Simulation summary

According to DFT (PBEsol), Al₃GaIn₅Sb₃As₆ (P31m, trigonal) has a volume per atom of 27.8 A^3/atom.
According to DFT (PBE), Al₂GaIn₂PAs₄ (Cm, monoclinic) has a volume per atom of 25.2 A^3/atom.
According to SevenNet-l3i5 (machine-learned potential), Al₂InGaO₆ (aluminum indium gallium oxide) (R3, rhombohedral) has a volume per atom of 10.0 A^3/atom.
At the MACE-MPA-0+D3(BJ) (machine-learned potential) level, InLu₂SbO₆ (R3, rhombohedral) shows a volume per atom of 13.6 A^3/atom.
At the PBE+D3 level, B2 CdSr shows a volume per atom of 33.2 A^3/atom. In the lab, CdSr (Pm-3m) shows a volume of 32.07 Å³/atom (diffraction).
At the PBE+D3(BJ) level, 3R-MoS₂ shows a volume per atom of 17.2 A^3/atom. In the lab, it shows a volume of 17.68 Å³/atom (diffraction).
According to MACE-MPA-0 (machine-learned potential), Sr8Pt3Au5As8 (Amm2) has a volume per atom of 24.8 A^3/atom.
At the SCC-DFTB (tight binding) level, Ag (R3̄m, rhombohedral) shows a volume per atom of 19.3 A^3/atom. Experiment gives Ag (Fm-3m) a volume of 17.05 Å³/atom (293 K, diffraction).
At the DFT (PBE) level, Ta₂SiC (P4/mmm, tetragonal) shows a volume per atom of 14.2 A^3/atom.
At the PET-OMAD-S (machine-learned potential) level, TaNb2N3 (Cm) shows a volume per atom of 10.7 A^3/atom.
At the DFT (PBEsol) level, InGaO₃ (indium gallium oxide) (R3c, rhombohedral) shows a volume per atom of 11.1 A^3/atom. Measurements on InGaO3 (P63/mmc) find a volume of 11.42 Å³/atom (diffraction).
At the DFT (PBEsol) level, K₂S₃ (potassium sulfide) (Cmc2₁, orthorhombic) shows a volume per atom of 26.1 A^3/atom. Experimentally, K2S3 (Cmc21) has a volume of 27.08 Å³/atom (diffraction).